Computed values

* rhombohedral MnPbSTe (R3m): MACE-MPA-0 (machine-learned potential) (remark: not the ground state; doubtful: it relaxed to a cell whose proportions differ from the given one's by over 8%) enthalpy of formation -0.4 eV/atom
* orthorhombic LuTaO4 (Cmmm): DFT (PBE) (remark: doubtful) CBM effective mass 0.94 m_e
* trigonal Nb4CNS2 (P-3m1), shear strain of +3.6% between the [1-100] and [0001] directions: DFT (r2SCAN) mean density of states in a window of roughly ±0.2 eV centred on EF 0.519 states/eV per atom
* trigonal ZrSnS3Se (P3m1): DFT (PBE) theoretical energy gap 0.3 eV
* tetragonal Ca2HfMnBi4 (P-4m2), under biaxial strain of +0.75% in the (001) plane: SevenNet-0 (machine-learned potential) V/N 29 Å3/atom
* rhombohedral Pb2SSe (R-3m), under biaxial strain of +0.5% in the (0001) plane: PET-MAD-S 1.6 (machine-learned potential) min. optical phonon freq. at Γ (imag. as negative) 45.43 cm⁻¹
* cubic EuPd4Bi12 (Im-3): PBE+U V/N 30 Å3/atom
* orthorhombic SrPbHf2O6 (Amm2): PW91 theoretical smallest direct gap 3.597 eV
* orthorhombic RuWO5 (Amm2), under biaxial strain of -1.5% in the (100) plane: PET-OMat-S (machine-learned potential) V/N 13 Å3/atom
* cubic RbKTiCl6 (F-43m), under uniaxial strain of -0.5% in the [001] direction: DFT (PBEsol) strain energy 0.063 meV atom⁻¹, axial stress under uniaxial loading (tensile positive) -0.073 GPa
* monoclinic KLiH2O2 (Pm), under biaxial strain of -3% in the (100) plane: GW (G₀W₀@PBE) theoretical energy gap 5.7 eV
* MoZrCN (P4/mmm): DFT (r2SCAN) mean density of states in a window of roughly ±0.2 eV centred on EF 0.449 states/eV per atom, average electron speed at the Fermi level 5.993 10⁵ m/s, modulus of rigidity (Hill average) 170.5 GPa, Young's modulus (Voigt–Reuss–Hill average) 427.3 GPa, single-crystal elastic constant C11 580.7 GPa, single-crystal elastic constant C12 253.6 GPa
* monoclinic SiO2 (Cc), under uniaxial strain of -2.4% in the [010] direction: PET-OMat-S (machine-learned potential) strain energy 1.579 meV atom⁻¹, axial stress under uniaxial loading (tensile positive) -1.306 GPa
* TaGa3 (I4/mmm): DFT (PBEsol) min. optical phonon freq. at Γ (imag. as negative) 89.04 cm⁻¹
* orthorhombic Ga5PAs2Sb2 (Imm2): DFT (PBE) V/N 25 Å3/atom
* t-HfO2: PBE+U V/N 11 Å3/atom; vs measured: HfO2 (P21/c): volume = 11.53 Å³/atom (diffraction)